Calculations on AuPS2 (Pm) (+1% biaxial strain in the (100) plane) with HSE06+D3 yield a computed band-gap energy of 1.49 eV. With HISS+SOC, we obtain for HfNb2C2 (Immm) a computed band-gap energy of 0.00 eV. With DFT-r2SCAN, we obtain for TaNaN2 (R-3m) (under 2.5 GPa pressure) a computed band-gap energy of 1.57 eV. Calculations on Al4Ga3InLa2Ba2 (I4mm) with DFT-HSE06 yield a computed band-gap energy of 0.00 eV. With PBEsol+U, we obtain for TlLaSe2 (R-3m) a computed band-gap energy of 1.44 eV. Calculations on Pd6FeCoAg4 (I4/mmm) with DFT-PBEsol (remark: not the ground state) yield a computed band-gap energy of 0.00 eV. Calculations on VWGe2Si2 (Cm) with DFT-PBEsol yield a computed band-gap energy of 0.00 eV. When unstrained Si (Cmcm) is measured, the band gap is 1.29 eV (powder, optical absorption edge). With r²SCAN+rVV10, we obtain for open-framework Si (Si24) (+3.38% shear deformation between [010] and [001]) a computed band-gap energy of 0.63 eV. Calculations on AgScSe2 (P-3m1) with PBE0 yield a computed band-gap energy of 2.18 eV. With r²SCAN+D3(BJ)-ATM, we obtain for MgCs2I2Cl2 (I4/mmm) (uniaxial strain ε = -0.75% along [100]) a computed band-gap energy of 4.11 eV. Calculations on RuZrLiP (F-43m) with vdW-DF-cx yield a computed band-gap energy of 1.05 eV. With DFT (LDA), we obtain for AlCu2Ti (P2/m) a computed band-gap energy of 0.00 eV.